According to PBEsol, AlGaAs2 (Cm, #8) (-1.5% uniaxial strain parallel to [100]) has a volume of 22.8 Å³ per atom.
According to MACE-MPA-0 (machine-learned potential), SiSn (P3m1) has a volume of 27.5 Å³ per atom.
According to SevenNet-0 (machine-learned potential), RuBiO3 (R3m, #160) (remark: doubtful: it relaxed to a cell whose proportions differ from the given one's by over 8%) has a volume of 13.8 Å³ per atom.
According to PBE, ZnBeO2 (Pmn2_1, #31) (biaxial ε_∥ = -2%, (001) plane) has a volume of 9.1 Å³ per atom.
At the PBEsol level, SnSi3 (P3m1, #156) (pressure: 3 GPa) shows a volume of 22.4 Å³ per atom.
According to r2SCAN, Ta3Co3Ge2Si (P-6) has a volume of 13.6 Å³ per atom.
According to PET-OMat-S (machine-learned potential), Ru3Mo (P-6m2, #187) (+1.5% uniaxial strain parallel to [11-20]) has a volume of 14.3 Å³ per atom.
At the PET-OMat-S (machine-learned potential) level, cerium (Ce) (P6_3/mmc, #194) shows a volume of 26.8 Å³ per atom. When Ce (Fm-3m) is measured, the volume is 34.37 Å³/atom (diffraction).
At the LDA level, InAg (P4/mmm, #123) (biaxial ε_∥ = +2.4%, (001) plane) shows a volume of 19.4 Å³ per atom.
According to PBE, Al10Fe2Y (Cmcm, #63) has a volume of 15.6 Å³ per atom.
According to PBEsol, orthorhombic platinum silicide (Pnma, #62) (biaxial ε_∥ = +1%, (001) plane) has a volume of 15.0 Å³ per atom. In experiments on unstrained PtSi (Pnma), the volume is 14.79 Å³/atom (diffraction).
At the PBE+U level, Gd3ReC7 (Cmcm) shows a volume of 12.9 Å³ per atom.
At the r2SCAN level, In5PAs3Sb (R3m, #160) shows a volume of 29.2 Å³ per atom.
According to PBE, VNbTaHfO8 (Cmm2, #35) has a volume of 12.0 Å³ per atom.
At the PET-MAD-S 1.6 (machine-learned potential) level, CdLuGe (P6_3mc, #186) shows a volume of 20.6 Å³ per atom.
According to LDA, ZnCdPbO3 (P4mm) (at 1.5 GPa) has a volume of 14.2 Å³ per atom.
According to r2SCAN, In6PAs5 (Cm, #8) (biaxial ε_∥ = -4.5%, (100) plane) has a volume of 26.8 Å³ per atom.
According to PBE, In2Sc3N5 (I4/mmm, #139) (biaxial ε_∥ = +0.5%, (001) plane) has a volume of 12.2 Å³ per atom.
At the PBEsol level, hexagonal lithium phosphide (P6_3/mmc, #194) (remark: doubtful) shows a volume of 14.3 Å³ per atom. Experiment gives it a volume of 14.63 Å³/atom (167 K, diffraction).
At the PBE level, Ga4In3As3Sb4 (R3m, #160) shows a volume of 29.9 Å³ per atom.
At the PET-MAD-S 1.6+D3(BJ) (machine-learned potential) level, NaKGeF6 (F-43m, #216) shows a volume of 14.5 Å³ per atom.
According to GFN1-xTB (tight binding), CoNiSi4 (R-3m) (-0.5% uniaxial strain along [1-100]) has a volume of 14.2 Å³ per atom.
At the PET-OMat-S (machine-learned potential) level, Mn2NiAuSb2 (R3m) (at 6 GPa) shows a volume of 18.5 Å³ per atom.
According to SevenNet-l3i5 (machine-learned potential), PdCo (P3m1) has a volume of 13.5 Å³ per atom.